With DFT (r2SCAN), we obtain for HfIn3N4 (space group No. 221) a density of states within about 0.2 eV of the Fermi level of 0.269 states/eV per atom.
Calculations on ordered Nb0.5Ta0.5Ge (space group No. 123) with DFT-LDA yield an elastic Debye temperature of 328.6 K.
Calculations on Ni2Sn (space group No. 194) with DFT-LDA yield a density of states within about 0.2 eV of the Fermi level of 0.610 states/eV per atom.
With DFT (PBE), we obtain for ordered In0.25Ga0.75N (space group No. 6) (+2% [010] uniaxial strain) (remark: doubtful) a static dielectric constant of 13.
With HSE06@PBE, we obtain for ordered GeS0.25Se1.75 (space group No. 5) (+1.5% equibiaxial strain in (010)) a calculated smallest direct gap of 2.733 eV.
Calculations on an atomically thin sheet of zirconium diselenide with rSCAN yield an ionization potential of 5.8 eV.
Calculations on InAlNSb (space group No. 115) with DFT (PBEsol) (remark: without LO-TO splitting) yield a highest zone-center phonon of 569 cm-1.
Calculations on IrCo2 (space group No. 164) with DFT (PBE) (remark: not the ground state) yield a density of states within about 0.2 eV of the Fermi level of 1.290 states/eV per atom, a mean Fermi velocity of 3.209 10⁵ m/s, a spin polarisation near the Fermi level of -17.76 % and a largest spin moment on one atom of 1.689 μB.
Calculations on LaAl7N8 (space group P4/mmm) (on the lattice of InAl7N8) with DFT (PBEsol) yield a mean distance to the nearest neighbour of 1.943 Å and a mean distance from the La site to its 6 nearest neighbours of 2.223 Å.
With DFT (PBE), we obtain for Ni2InSb (space group P21) a volume of 17 Å³/atom.
Calculations on ordered PbZr0.5Ti0.5O3 (space group No. 99) with MACE-MPA-0 (machine-learned potential) yield a formation energy of -2.5 eV/atom.
With DFT (r2SCAN), we obtain for CrTaO3F2 (space group No. 63) a magnetic moment of 0.4 μB/atom.
With MACE-MPA-0 (machine-learned potential), we obtain for ordered In0.5Al0.5SnO3 (space group No. 146) a shear modulus (Hill average) of 47.13 GPa, a Young's modulus (Hill average) of 127.0 GPa, an elastic constant C11 of 221.7 GPa, an elastic constant C12 of 127.0 GPa, an elastic constant C13 of 96.92 GPa and an elastic constant C33 of 181.9 GPa.
With HSE06@PBE, we obtain for low quartz (silica) (-2% equibiaxial strain in (0001)) a calculated smallest direct gap of 8.070 eV. In the lab, unstrained SiO2 (P42/mnm) shows an optical gap of 8.75 eV (single crystal, 290 K, optical absorption threshold).
With PBE+D3, we obtain for ordered AlAs0.6Sb0.4 (space group No. 5) a hole mass (harmonic mean over directions) of 0.235 m_e.
With SevenNet-0 (machine-learned potential), we obtain for Li3Ag3Sn2 (space group No. 25) (-3% equibiaxial strain in (001)) a volume of 18 Å³/atom.
With DFT (PBE), we obtain for CsLaNb2O7 (space group No. 123) (+2% [100] uniaxial strain) an energy relative to the unstrained cell of 3.679 meV/atom and a uniaxial stress, positive in tension of 3.807 GPa.
Calculations on MoSeTe (space group No. 186) with DFT (r2SCAN) (remark: doubtful: it includes the strain energy of another functional's geometry) yield a formation energy of -0.5 eV/atom.
With DFT-LDA, we obtain for MgS (space group P63mc) an electron effective mass of 0.25 m_e.
Calculations on ordered InGa0.5Al0.5S3 (space group No. 187) with DFT (PBEsol) yield a hole mass (harmonic mean over directions) of 0.801 m_e, a shear modulus (Hill average) of 30.07 GPa, a Young's modulus (Hill average) of 80.47 GPa, an elastic constant C11 of 117.0 GPa and an elastic constant C12 of 82.73 GPa.
Calculations on ordered W0.25Mo0.75N (space group No. 187) with PET-OMat-S (machine-learned potential) yield a formation energy of -0.4 eV/atom.
With WC, we obtain for antifluorite potassium sulfide a calculated smallest direct gap of 2.824 eV.
Calculations on Sc2AlAs3 (space group No. 187) with DFT (PBE) yield a formation energy of -0.9 eV/atom.
Calculations on an atomically thin sheet of ZnSnO2 with DFT (PBE) yield an ionization potential of 5.1 eV.